Calculated properties

ScHfCu2 in P4/mmm by DFT-PBEsol -> cell volume per atom 16.5 Å3/atom
α-cristobalite silicon(IV) oxide (100) surface, 10.2-Å-thick slab by PBE0@PBE -> calculated Eg^dir 4.923 eV [experiment: bulk SiO2 (P42/mnm): optical gap = 8.75 eV (single crystal, 290 K, optical absorption threshold)]